| Compound | Space group | System | Method | V/N [Å³ per atom] | measured |
|---|---|---|---|---|---|
| Ni12Pt8Mn3Si6 | Fm-3m, No. 225 | - | DFT-PBE | 13.5 | - |
| B2 PdTi | - | - | DFT-PBEsol | 15.4 | volume 16.08 Å³/atom (diffraction) |
| Al2Cd2InScO8 | Pm, No. 6 | at a pressure of 6 GPa | SevenNet-0 (machine-learned potential) | 12.0 | - |
| AgCaAs | P-62m, No. 189 | - | PBE+D3(BJ) | 20.9 | volume 21.32 Å³/atom (diffraction) |
| RuCoSi4 | P4/mmm | - | SevenNet-0 (machine-learned potential) | 13.9 | - |
| Mg2Cd2HgS5 | R3m | -0.75% uniaxial strain along [0001] | DFT-PBEsol | 24.0 | - |
| perovskite-type Mn4C | - | - | PET-OMat-S (machine-learned potential) | 10.8 | - |
| beta-Nb2N | - | - | PET-OMat-S (machine-learned potential) | 13.8 | - |
| NbY3O7 | Cmmm, No. 65 | at a pressure of 10 GPa | DFT (r2SCAN) | 12.7 | - |
| La2Al3In | Pmm2 | +2% biaxial strain in the (001) plane | PET-OMAD-S (machine-learned potential) | 24.9 | - |
| V2CdSe4 | Fd-3m, No. 227 | - | DFT-PBEsol | 22.1 | - |
| Al3CoTaTi | Amm2, No. 38 | +2.25% biaxial strain parallel to (010) | DFT-PBEsol | 14.9 | - |
| In3Ga2AlSb6 | C222 | - | DFT-PBEsol | 31.6 | - |
| MnMoSr2O6 | P4/mmm, No. 123 | - | PET-OMat-S (machine-learned potential) | 13.0 | MnMoSr2O6 (P21/c): volume 12.81 Å³/atom (diffraction) |
| InSc5N6 | C2/m, No. 12 | +1% biaxial strain parallel to (100) | DFT-PBEsol | 11.5 | - |
| InAuSe2 | P-4m2, No. 115 | - | DFT (r2SCAN) | 27.6 | - |
| CrKP2S7 | C2, No. 5 | - | DFT-PBE | 25.2 | volume 23.16 Å³/atom (diffraction) |
| C4Si | R-3m, No. 166 | - | PET-OMat-S (machine-learned potential) | 7.6 | - |
| GaYN2 | P3m1, No. 156 | - | DFT (LDA) | 14.3 | - |
| CsCl-type AlRu | - | uniaxially strained by +1.2% along [001] | DFT-PBE | 13.6 | unstrained AlRu (Pm-3m): volume 13.39 Å³/atom (diffraction) |
| Al6CuPt2 | I4/mmm, No. 139 | +1.5% biaxial strain parallel to (001) | r2SCAN+SOC | 16.9 | - |
| wurtzite GaSb | P63mc, No. 186 | uniaxially strained by -2.4% along [11-20] | SevenNet-l3i5 (machine-learned potential) | 29.4 | - |
| AlInGa2P3As | Pm | - | DFT-PBEsol | 22.1 | - |
| SnMgO2 | P4mm, No. 99 | at a pressure of 2 GPa | PBEsol+D3 | 15.6 | - |
| BiHfSrNaO6 | F-43m, No. 216 | - | PET-OMAD-S+D3(BJ) (machine-learned potential) | 13.6 | - |
| MgO | - | - | DFT (LDA) | 9.1 | volume 9.35 Å³/atom (300 K, diffraction) |
| PtRu5 | P-6m2, No. 187 | +0.75% biaxial strain parallel to (0001) | DFT (r2SCAN) | 14.0 | - |
| NiAs-type MnSe | - | - | PET-OMat-S (machine-learned potential) | 19.1 | MnSe (P63mc): volume 24.70 Å³/atom (diffraction) |
| CuPt-type AlInP2 | - | -4.5% biaxial strain parallel to (0001) | PET-OMAD-S (machine-learned potential) | 21.4 | - |
| GaInO3 | P63/mmc, No. 194 | - | DFT-PBE | 12.0 | volume 11.42 Å³/atom (diffraction) |
| W4S7Se | P3m1, No. 156 | +2.4% biaxial strain parallel to (0001) | r2SCAN+rVV10 | 19.1 | - |
| Mo3WS8 | Pmm2, No. 25 | - | rev-vdW-DF2 | 18.0 | - |